Calculated properties

When Co3Ga [I4/mmm] is calculated with HSEsol (remark: doubtful: the cell isn't fully relaxed), the electronic density of states near the Fermi level (within about 0.4 eV) is 0.394 states/eV per atom, the spin polarisation of the electronic states near the Fermi level is -40.90 % and the largest single-site spin moment (m_max) is 2.274 μB. We ran HSEsol on MoSi2 [No. 63] and found that its calculated energy gap is 0.00 eV. When InLi5O4 [No. 10] is calculated with SevenNet-l3i5 (machine-learned potential), the K0 is 93 GPa. When I2LiO6Rb [No. 6] is calculated with GGA-PBEsol (remark: without LO-TO splitting), the highest Γ-point phonon frequency is 785 1/cm. When NiO2 [No. 186] (-0.75% (0001) biaxial strain) is calculated with HSE06+D3, the a is 2.740 Å, the D_calc is 5.042 g/cm^3, the nearest-neighbor distance averaged over all atoms is 1.840 Å, the distance from nickel to the closest atom in its first coordination shell is 1.840 Å, the maximum first-shell bond length around nickel is 1.840 Å and the strain perpendicular to the (0001) plane is 0.596 %. We ran SevenNet-l3i5 (machine-learned potential) on BaCoNiP2 [No. 119] and found that its K0 is 73 GPa. We ran PBEsol+SOC on Pt2ScZn [No. 123] and found that its average volume per atom is 15.6 Å3/atom. We ran PET-MAD-S 1.6 (machine-learned potential) on CaS2Y [No. 123] and found that its single-crystal elastic constant C44 is 24.23 GPa, its Hill-averaged Poisson ratio is 0.278, its longitudinal wave velocity of the polycrystalline aggregate is 5.905 km s⁻¹, its transverse elastic wave velocity in the polycrystal is 3.276 km s⁻¹ and its Debye temperature ΘD from the average sound velocity is 388.0 K. When LaAs2O4I [P4/mmm] is calculated with SCAN, the formation enthalpy is -1.77 eV/atom. When AlB2P2Sb [No. 156] is calculated with SevenNet-l3i5 (machine-learned potential), the formation enthalpy is -0.04 eV/atom. When AsCsRb2 [No. 225] (same cell size and shape as CsK2As) is calculated with GGA-PBEsol, the calculated Eg^dir is 1.233 eV. When F3KLi2 [No. 139] is calculated with GGA-PBEsol (remark: doubtful), the hole effective mass (harmonic mean over directions) is 2.061 m_e. When Hf2S4Se2Ti [No. 8] is calculated with DFT-LDA (remark: doubtful: the gap is so narrow that the bands may be crossed or inverted), the calculated energy gap is 0.03 eV. We ran B3LYP on coesite (O2Si) (+1% biaxial strain in (010), no Poisson relaxation) and found that its calculated Eg^dir is 8.074 eV. In experiments on unstrained O2Si (P42/mnm), the optical gap is 8.75 eV (single crystal, 290 K, optical absorption threshold). We ran GGA-PBEsol on MoRu3 [No. 25] and found that its room-temperature resistivity is 15.2 uOhm cm. When Br2Mg2Se [No. 164] is calculated with DFT-LDA, the hole effective mass (harmonic mean over directions) is 0.504 m_e. We ran AM05 on Al7Ru2 [No. 162] and found that its average volume per atom is 14.7 Å3/atom. We ran DFT-LDA on Ge4S2SeTe [No. 8] (remark: doubtful: the gap is so narrow that the bands may be inverted) and found that its CBM effective mass is 0.13 m_e. When MgS2Zn [No. 160] is calculated with WC, the average volume per atom is 20.8 Å3/atom. We ran PET-MAD-S 1.6 (machine-learned potential) on MoPdW2 [No. 123] and found that its formation enthalpy is 0.24 eV/atom. We ran r2SCAN meta-GGA on BaIr2Pd [No. 160] and found that its formation enthalpy is -0.22 eV/atom. We ran HSE06 hybrid DFT on AuNNi2Zn [No. 123] and found that its electronic density of states near the Fermi level (within about 0.2 eV) is 0.325 states/eV per atom. We ran r2SCAN meta-GGA on H5KNa2Zn [No. 71] and found that its static dielectric constant κ is 13.6. When BaSe6SrY2 [No. 8] is calculated with optB88-vdW (remark: doubtful: it includes the strain energy of another functional's geometry), the formation enthalpy is -1.89 eV/atom.